At the mBJ level, Cs3Rb2AuSbP (R3m) shows an electron effective mass m* of 0.62 m₀. At the DFT-r2SCAN level, CrCsH$_6$MgRb (No. 156) (ferromagnetic configuration) shows a unit-cell edge length a of 6.228 angstrom, a length of lattice vector c of 5.015 angstrom, a volumetric mass density of 2.964 g cm⁻³ and an average nearest-neighbor distance of 2.059 angstrom. At the rVV10 level, C$_{10}$H$_2$F$_4$O$_2$S (No. 2) (external pressure of 4 GPa) shows a frequency of the lowest Γ-point optical mode (negative values denote imaginary frequencies) of 74.21 cm-1. According to TPSS, FeRh$_4$Si$_2$ (No. 166) has a magnetization M of 0.58 μB per atom. According to DFT (LDA), AgMn2SbTe4 (I-42m) (remark: not the ground state) has a maximum local spin moment of 4.524 μ_B. At the DFT-PBEsol level, BiLiMn (No. 129) (remark: doubtful: the gap is so narrow that the bands may be inverted) shows a hole effective mass (harmonic mean over directions) of 0.365 m₀. At the DFT-HSE06 level, HgPb$_4$S$_5$ (No. 79) shows an electron effective mass m* of 0.22 m₀. At the DFT-r2SCAN level, AuHf$_2$Ni$_2$ (No. 127) (under biaxial strain of -3% in the (100) plane) shows a length of lattice vector c of 3.169 angstrom, a volumetric mass density of 14.55 g cm⁻³, an average nearest-neighbor distance of 2.536 angstrom, a shortest bond length from Au to its first coordination sphere of 2.676 angstrom, a distance from Au to its farthest first-shell neighbor of 3.169 angstrom and a (100) out-of-plane strain of 2.836 %. According to DFT-PBEsol, C$_4$TaZr$_3$ (No. 221) has an incompressibility of 263 GPa. According to rVV10, Kr (No. 194) has an energy relative to fcc of -0.03 meV atom⁻¹. At the DFT-HSE06 level, C$_4$CoCuN$_4$Se$_4$ (No. 82) shows a magnetization M of 0.29 μB per atom. At the DFT-r2SCAN level, KLi2IrH6 (P-3m1) shows an electron effective mass m* of 0.57 m₀. According to HSE12s, Ag$_3$AuSb$_4$Te$_4$ (No. 1) (atomic ordering with Cm symmetry) has a theoretical band gap E$_g$ of 0.00 eV. At the r2SCAN+SOC level, La2Y2PtCu3 (Cm) (remark: doubtful: it includes the strain energy of another functional's geometry) shows a ΔE$_f$ of -0.48 eV/atom. According to DFT-r2SCAN, Gd$_2$InPd$_6$ (No. 164) (+1.5% strain along [0001], no Poisson relaxation) has a spin polarization P close to the Fermi level of 3.69 %, a maximum local spin moment of 7.092 μ_B, a strain energy E$_s$ of 1.806 meV atom⁻¹ and a σ (uniaxial, tension positive) of 1.933 GPa. At the MACE-MPA-0 (machine-learned potential) level, PbSc$_4$Te$_3$ (No. 221) shows a ΔE$_f$ of -0.96 eV/atom. According to PBEsol+DMFT, Li2MnSnSe4 (I-4) has a largest local d moment surviving at long times in the paramagnet of 4.792 μ_B and a largest equal-time local magnetic moment of any d shell of 4.814 μ_B. At the DFT-HSE06 level, LaLuAl2O6 (P-3m1) (at 10 GPa) shows a theoretical band gap E$_g$ of 5.33 eV. At the DFT-HSE06 level, BaNb$_2$O$_6$ (No. 51) shows a theoretical band gap E$_g$ of 3.22 eV. Measurements on BaNb2O6 (C2221) find a band gap of 3.84 eV (powder, diffuse reflectance). At the DFT-r2SCAN level, Si$_4$Ta$_2$TiZr (No. 6) (using the Hf$_2$ZrTiSi$_4$ cell parameters) shows an average nearest-neighbor distance of 2.556 angstrom and a mean Ta-site bond distance (CN = 7) of 2.729 angstrom. At the DFT-r2SCAN level, AsLa$_4$Se$_7$ (No. 115) shows a volume per atom of 25.8 Å³ per atom. At the PET-OMat-S+D3(BJ) (machine-learned potential) level, C$_{12}$H$_8$O$_2$S (No. 15) (external pressure of 0.5 GPa) shows a volume per atom of 9.8 Å³ per atom. In the lab, C12H8O2S (C2/c) at ambient pressure shows a volume of 10.61 Å³/atom (173 K, diffraction). At the DFT-HSE06 level, MoNb$_2$TaW$_{12}$ (No. 69) (external pressure of 12 GPa) shows a theoretical band gap E$_g$ of 0.00 eV. According to N12, InPTeZn (No. 160) (using the ZnInPSe cell parameters) has an incompressibility of 92 GPa.